{"formula": "Ca3WO6", "sg": "P21/c", "experimental value": "band gap = 3.6 eV (powder, diffuse reflectance)", "xc": "HSE06", "calculated bandgap [eV]": 4.8}
{"formula": "MgSm2Se4", "sg": "Fd-3m", "xc": "HSE06", "remark": "4f levels left out", "calculated bandgap [eV]": 1.9}
{"formula": "MoOF3", "sg": "Cmcm", "xc": "HSE06", "calculated bandgap [eV]": 0.9}
{"formula": "TaBi3O8", "sg": "Pc", "xc": "HSE06", "calculated bandgap [eV]": 2.4}
{"formula": "RuMgO4", "sg": "P2/c", "xc": "HSE06", "calculated bandgap [eV]": 1.4}
{"formula": "Mg2PN3", "sg": "Cmc21", "experimental value": "band gap = 5.3 eV (powder, N K-edge X-ray emission and absorption spectroscopy)", "xc": "GW (G0W0 from r²SCAN)", "calculated bandgap [eV]": 5.8}
{"formula": "AlCd2AgTe4", "sg": "I-4", "xc": "DD-RSH-CAM with spin-orbit coupling", "calculated bandgap [eV]": 1.8}
{"formula": "AlGaTi4N2", "sg": "P-6m2", "xc": "HSE06", "calculated bandgap [eV]": 0.0}
{"formula": "LaAsO4", "sg": "I41/a", "xc": "DD-RSH-CAM with spin-orbit coupling", "calculated bandgap [eV]": 8.1}
{"formula": "GaZnSbTe", "sg": "R3m", "xc": "HSE06+D3", "calculated bandgap [eV]": 1.5}
{"formula": "YPd2O4", "sg": "I41/a", "xc": "r²SCAN", "calculated bandgap [eV]": 0.0}
{"formula": "Sc5GeS5", "sg": "C2/m", "xc": "r²SCAN", "calculated bandgap [eV]": 0.0}
{"formula": "GaAl4Sb5", "sg": "R3m", "experimental value": "Al0.8Ga0.2Sb (alloy, F-43m): band gap = 1.49 eV (300 K, cast ingot, p-type 8.6e17 to 2.8e18 cm-3, optical)", "xc": "HSE06", "calculated bandgap [eV]": 1.3}
{"formula": "In3Mg2Y", "sg": "Pmmm", "xc": "PBEsol", "calculated bandgap [eV]": 0.0}
{"formula": "ZnSb2", "sg": "I4122", "xc": "HSE06", "calculated bandgap [eV]": 0.0}
{"formula": "beta-B2O3", "sg": "Cmc21", "experimental value": "B2O3 (α, hexagonal, P3121): band gap = 9.0 eV", "xc": "DD-RSH-CAM", "calculated bandgap [eV]": 13.0}
{"formula": "NiZr2Si", "sg": "P21/m", "xc": "r²SCAN", "calculated bandgap [eV]": 0.0}
{"formula": "In2AgPS2", "sg": "I-4m2", "xc": "HSE06", "calculated bandgap [eV]": 1.2}
{"formula": "HfY2O5", "sg": "Cmcm", "xc": "HSE06", "calculated bandgap [eV]": 5.8}
{"formula": "SnAlF5", "sg": "Immm", "xc": "HSE06", "calculated bandgap [eV]": 4.9}
{"formula": "Ge4Te3S", "sg": "Pmn21", "xc": "HSE06", "calculated bandgap [eV]": 0.7}
{"formula": "Hf3SiO8", "sg": "P-43m", "xc": "HSE06", "calculated bandgap [eV]": 6.0}
{"formula": "CaY2Te4", "sg": "P2/m", "xc": "HSE06", "calculated bandgap [eV]": 1.3}
{"formula": "PtCuSbS3", "sg": "P212121", "xc": "HSE06", "calculated bandgap [eV]": 1.3}
{"formula": "SmMnSbO", "sg": "P4/nmm", "xc": "HSE06", "remark": "4f levels left out", "calculated bandgap [eV]": 1.0}
{"formula": "MnLaSbO", "sg": "P4/nmm", "xc": "HSE06", "calculated bandgap [eV]": 1.2}
{"formula": "IrHfCa", "sg": "P4/nmm", "xc": "r²SCAN", "calculated bandgap [eV]": 0.0}
{"formula": "Ni2Gd7Te2", "sg": "Imm2", "xc": "r²SCAN", "calculated bandgap [eV]": 0.0}
{"formula": "HgCuAgSiSe4", "sg": "I-4", "xc": "HSE06", "calculated bandgap [eV]": 0.9}
{"formula": "Ga6La4O15", "sg": "Ima2", "xc": "DD-r²SCANH with spin-orbit coupling", "calculated bandgap [eV]": 5.9}
{"formula": "MgZr2O5", "sg": "Cmcm", "xc": "HSE06", "calculated bandgap [eV]": 6.0}
{"formula": "Cu2CdSnTe3Se", "sg": "Cm", "xc": "HSE06", "calculated bandgap [eV]": 0.7}